Simulation summary

Crystal & Symmetry & Case & experimental value & Theory & Result \\
\hline
Li2SrZn & R3m & - & - & rev-vdW-DF2 & density 2.68 g cm⁻³; energy relative to competing phases 30 meV/atom; density of states at the Fermi level 0.71 per eV per atom \\
Ge2 Ni1 Zr2 & No. 12 & (20-1) surface plane, no spin & - & LDA & γ_surf 1.83 J/m² \\
Mo1 Ni16 O48 Sr15 & No. 1 & - & - & r²SCAN+U & ΔEf -1.81 eV per atom \\
Ag1 Ca2 O6 Sb1 & No. 11 & (12-1) surface plane & - & r²SCAN+rVV10 & E_vac − E_VBM 6.80 eV \\
Ag1 Ca3 Cu1 & No. 26 & - & - & r²SCAN+rVV10 & density 3.58 g cm⁻³; energy relative to competing phases 30 meV/atom; cohesion energy 2.92 eV per atom; density of states at the Fermi level 0.83 per eV per atom \\
rocksalt SrO & No. 225 & - & density 4.99 g/cm³ (cubic, single crystal, 300 K), cohesive energy 1002 kJ/mol (heats of formation) & r²SCAN+rVV10 & density 5.07 g cm⁻³; cohesion energy 5.44 eV per atom \\
Bi4 Sc5 Se1 & No. 87 & - & - & r²SCAN+rVV10 & average volume per atom 25.4 A^3/atom \\
Cu1 S2 Sc1 & No. 156 & - & band gap 2.05 eV (powder, diffuse reflection spectroscopy) & HSE06 & calculated electronic band gap 1.86 eV \\
Cu2InAlTe4 & I-4 & Nb on Cu's site & - & the study of a defect (r²SCAN+rVV10, against HSE06's band edges) & mid-gap defect formation energy in the most favourable chemical-potential limit 3.01 eV \\
monoclinic Cu2GeS3 & - & - & - & r2SCAN & bulk modulus K 82 GPa \\
Ag7 Na1 O28 P8 & No. 5 & - & - & r2SCAN & average volume per atom 12.7 A^3/atom \\
Pt1 Si1 Ti1 & No. 62 & oxygen in an interstitial position (O_{i}) & - & r2SCAN & binding energy of an extra oxygen atom to the host lattice 2.06 eV; volume change on inserting one O atom 8.0 Å³; change in total magnetic moment of the cell on adding one O atom 0.00 μB \\
YIn2Sn & P4/mmm & - & - & r2SCAN & ΔEf -0.50 eV per atom \\
Cu2HgSiTeS3 & Cm & interstitial Mn & - & the study of a defect (r²SCAN, against HSE06's band edges) & mid-gap defect formation energy in the most favourable chemical-potential limit 1.58 eV; formation energy of the interstitial with the Fermi level at midgap, referenced to the pure element 0.21 eV \\
Al3 Pd2 U1 & No. 191 & - & - & r2SCAN & density 8.33 g cm⁻³; energy relative to competing phases -31 meV/atom; cohesion energy 4.80 eV per atom; density of states at the Fermi level 0.31 per eV per atom \\
Hf2 O15 Pb5 Ti3 & No. 25 & - & - & HSE06 & calculated smallest direct gap 3.35 eV; calculated energy gap including spin-orbit interaction 3.14 eV \\
F3 Mg1 Tl1 & No. 221 & - & - & HSE06 & calculated smallest direct gap 5.35 eV \\
Cu16 Mg7 O32 V1 & No. 8 & - & - & r²SCAN+U & average volume per atom 11.2 A^3/atom \\
CdSiN2 & Pna21 & - & - & QSGW with the vertex & Eg (QSGW with vertex corrections) 3.47 eV; lowest direct QP bandgap (QSGW incl. vertex correction) 4.06 eV \\
Hf3BN2 & P-3m1 & - & - & r2SCAN & density 12.80 g cm⁻³; energy relative to competing phases 69 meV/atom; cohesion energy 7.32 eV per atom; density of states at the Fermi level 0.19 per eV per atom \\
Dy1 In3 Mg2 & No. 65 & - & - & r2SCAN & average volume per atom 23.4 A^3/atom \\
U(C2O4)2·2H2O & No. 15 & (100) surface plane & - & r²SCAN+rVV10 & γ_surf 0.25 J/m² \\
Cd1 Cu15 Ga4 & No. 123 & - & - & PBEsol & density 9.10 g cm⁻³; energy relative to competing phases 24 meV/atom; density of states at the Fermi level 0.30 per eV per atom \\
double perovskite Ba2ScTaO6 & No. 225 & - & - & HSE06 & magnetization M 0.00 μ_B/atom \\
Cu2 Ge1 Se1 Te2 & No. 9 & - & - & r2SCAN & magnetization M 0.00 μ_B/atom \\
Al32C16OSe8S7 & I-4 & - & - & r²SCANh & calculated electronic band gap 2.36 eV \\
Al2 Mo1 O6 & No. 136 & - & - & r2SCAN & rigidity modulus 136 GPa; elastic modulus 341 GPa \\
L10 FeNi & P4/mmm & (101) surface & - & r2SCAN & H adsorption energy (r2SCAN) -0.63 eV; S adsorption energy (r2SCAN) -2.126 eV; r²SCAN adsorption energy difference ΔE_H* − ΔE_S* 1.49 eV \\
Y8Sc18GaN27 & P3m1 & - & - & r²SCANh & calculated electronic band gap 1.09 eV \\
Au16 N1 Pd40 Ta8 & No. 99 & no spin & - & r2SCAN & average volume per atom 15.7 A^3/atom \\
Pd4 Se1 & No. 114 & - & - & r2SCAN & average volume per atom 15.8 A^3/atom \\
Ag2 Ge1 Pb1 S4 & No. 40 & - & - & r2SCAN & r2SCAN-calculated ε_inf 7.71 \\